First-principles data

crystal & space group & system & expt. & functional & remark & result \\
\hline
(001)-oriented Ag$_2$Ni$_3$Sn$_2$ surface & C2/m & 5.0 Å slab & - & PBEsol & - & nearest-neighbor distance averaged over all atoms 2.495 Å; z$_{max}$ − z$_{min}$ of the slab's atomic positions 3.162 Å; shortest interatomic distance d$_{min}$ 2.441 Å \\
Al$_6$Te$_3$SeS$_2$ & - & nanosheet & - & r²SCAN & - & nearest-neighbor distance averaged over all atoms 2.502 Å; thickness between the outermost atoms 4.998 Å; unit-cell parameter a 6.696 Å; average distance d$_{avg}$ from Se to the 3 nearest atoms 2.523 Å; average distance d$_{avg}$ from S to the 3 nearest atoms 2.386 Å \\
BiSbTe3 & R3m & sheet, 1 layer & - & HSE06@PBE & - & theoretical energy band gap 1.25 eV \\
zinc-blende CdS & F-43m & (110) surface, 18.6 Å film & CdS (P63mc): electron affinity 4.8 eV (single crystal, photoemission) & HSE06@PBE & - & conduction band minimum below the vacuum level 4.39 eV \\
Y$_2$Ni$_2$Al & Immm & - & - & PBEsol & - & ΔE$_f$ -0.54 eV/atom \\
TiSTe & P3m1 & - & - & rVV10 & doubtful & electronic density of states near the Fermi level (within about 0.2 eV) 0.396 states/eV per atom \\
(100)-oriented Ga$_3$NAs$_2$ surface & Imm2 & 3.7 Å slab & - & MACE-MPA-0 (machine-learned potential) & - & surface energy 0.37 J/m2 \\
Nb4NiSi & P4/mcc & - & - & RPBE & - & electronic density of states near the Fermi level (within about 0.4 eV) 0.854 states/eV per atom \\
Hf$_3$GeO$_8$ & P$\bar{4}$3m & neutral Hf monovacancy (V$_{\mathrm{Hf}}$), 24-site supercell, all Δμ = 0 relative to the elemental phases & - & MACE-MPA-0 (machine-learned potential) & - & defect formation energy 16.49 eV \\
MAX-phase Mo$_2$GaC & - & neutral Mo monovacancy (V$_{\mathrm{Mo}}$), 32-site supercell, all Δμ = 0 relative to the elemental phases & - & PET-OMat-S (machine-learned potential) & - & defect formation energy 1.17 eV \\
ZrMoSe$_2$Te$_2$ & P3m1 & Sb-for-Se substitution (Sb$_{\mathrm{Se}}$) (next to 3 Zr), 12.5% Sb substitution & - & rev-vdW-DF2 & - & unit-cell parameter a 3.536 Å; c lattice constant 13.82 Å; doped-site bond distance d$_{avg}$, averaged over the 3 nearest neighbours 2.904 Å; change in average atomic volume -0.170 % \\
VTaO4 & I41md & - & - & PBEsol & - & density 7.534 g/cm^3; nearest-neighbor distance averaged over all atoms 1.970 Å; unit-cell parameter a 6.627 Å; c lattice constant 5.941 Å; average distance d$_{avg}$ from Ta to the 6 nearest atoms 1.993 Å \\
omega-tungsten diboride & - & neutral B monovacancy (V$_{\mathrm{B}}$) (site 3 of 3), 48-atom simulation cell, B-rich chemical potentials & - & SevenNet-0 (machine-learned potential) & - & defect formation energy 0.20 eV \\
(001)-oriented rock-salt scandium mononitride surface & - & 4.5 Å slab & - & PBE & - & valence band maximum below the vacuum level 3.34 eV \\
ordered SrHf$_{0.25}$Ti$_{0.25}$Zr$_{0.5}$O$_3$ & P4/m & - & - & B3LYP & doubtful: it includes the strain energy of another functional's geometry & energy relative to the composition-weighted average of Sr$_2$HfZrO$_6$ and Sr$_2$TiZrO$_6$ in their P4/mcc forms 0.798 meV/atom \\
Cd$_2$HgF$_6$ & Immm & - & - & HSE06@PBE & - & theoretical energy band gap 4.00 eV \\
K2MnF4 & I4/mmm & neutral H interstitial, 28-atom cell & - & PBEsol & - & maximum host-atom displacement 1.992 Å \\
TaNbC & P3m1 & - & - & PET-OMAD-S (machine-learned potential) & - & C44 67.66 GPa; Poisson's ratio ν$_H$ in the Hill approximation 0.312; longitudinal wave velocity of the polycrystalline aggregate 5.344 km/s; polycrystalline shear wave velocity 2.792 km/s; Debye temperature (elastic) 388.6 K \\
(001)-oriented BaPtGe surface & P2$_1$3 & 6.8 Å slab & - & PBE & doubtful: the average over energy may be far from the value at the Fermi level itself, and can even change the other way & electronic density of states near the Fermi level (within about 0.2 eV) 0.507 states/eV per atom \\
ordered In$_{0.125}$Ga$_{0.375}$Al$_{0.5}$P$_{0.75}$As$_{0.25}$ & Pm & - & - & PBEsol & - & theoretical energy band gap 1.13 eV \\
Li$_8$BC$_7$ & Fmm2 & closely spaced dopants & - & PBE & - & cell spin magnetic moment 2 μB; maximum local spin moment 0.916 μB \\
Mn2Sb & P4/nmm & (100) surface, 3.9 Å film & - & r²SCAN & not the ground state & electronic density of states near the Fermi level (within about 0.2 eV) 0.538 states/eV per atom; spin polarization around the Fermi energy -23.35 %; maximum local spin moment 3.776 μB \\
CdZnO2 & R3m & neutral Zn vacancy, 28-atom cell & - & PBEsol & doubtful: the moment doesn't fit the electron count, so bands are partly filled on this k-mesh & cell spin magnetic moment 1.756 μB; maximum local spin moment 0.208 μB \\
ordered Hf$_{0.5}$Ti$_{0.5}$Se$_2$ & P$\bar{3}$m1 & S-for-Se substitution (S$_{\mathrm{Se}}$) (next to 3 Ti), 1 of 16 replaced & - & r2SCAN+D3(BJ) & - & ΔE$_{sub}$ -0.33 eV \\